First-principles data

crystal; space group; case; lab value; method; remark; result
KNaTc2Cl12; R-3m, rhombohedral; -; -; LDA; doubtful: it includes the strain energy of another functional's geometry; energy of mixing ΔE_mix (reference states: KTcCl6 and NaTcCl6, both in space group R-3m) -30.26 meV per atom
InSb-I; -; S_Sb defect, 1 out of 16; -; PET-OMAD-S (machine-learned potential); -; energy of substitution -0.62 eV
GaSF; P3m1, trigonal; -; -; SevenNet-l3i5+D3(BJ) (machine-learned potential); -; formation energy per atom -1.52 eV/atom
Sc3ZnO; Pm-3m, cubic; -; -; r2SCAN; -; near-Fermi-level density of states (DOS, window half-width ≈ 0.4 eV) 0.437 states/eV per atom
Ba2ZrTaO6; Fm-3m, cubic; -; -; v2-sregTM; -; near-Fermi-level density of states (DOS, window half-width ≈ 0.4 eV) 0.202 states/eV per atom
MgCoF4; Cmmm; under +1% of biaxial strain in the (001) plane ({001} on the underlying tetragonal axes); -; GW (G₀W₀@HSE06); -; calculated energy gap between occupied and unoccupied states 7.385 eV
Ni3Al8; C2/m, monoclinic; v_Ni^0 defect (next to 11 Al and 1 Ni), cell size N_atoms = 33; -; HSE12s; -; near-Fermi-level density of states (DOS, window half-width ≈ 0.4 eV) 0.372 states/eV per atom
CaPdIn5; P4/mmm; Mg substituting for In (11-fold site), 1 in 20; -; HSE06; -; energy of substitution -0.13 eV
ZrTaAlC; Imm2, orthorhombic; -; -; HSE06; doubtful: it includes the strain energy of another functional's geometry; formation energy per atom -0.74 eV/atom
fergusonite YNbO4; C2/c; Mn substituting for Y, 1 in 4; undoped YNbO4 (monoclinic fergusonite, C2/c): band gap = 4.55 eV (powder, UV-vis diffuse reflectance); sX-LDA; -; "calculated largest Eg near the Fermi energy 2.456 eV; calculated energy gap between occupied and unoccupied states 2.456 eV; net spin magnetic moment per cell 4 μB; largest on-site spin moment 4.065 μB"
Zr2PtSi2; P4/mbm, tetragonal; -; -; PBEsol; -; atomic volume 16.5 Å3/atom
Cs2LiYI6; Fm-3m, cubic; v_Y^0 defect, cell size N_atoms = 40; -; r2SCAN; doubtful: the moment doesn't fit the electron count, so bands are partly filled on this k-mesh; "calculated largest Eg near the Fermi energy 3.343 eV; calculated energy gap between occupied and unoccupied states 0.000 eV"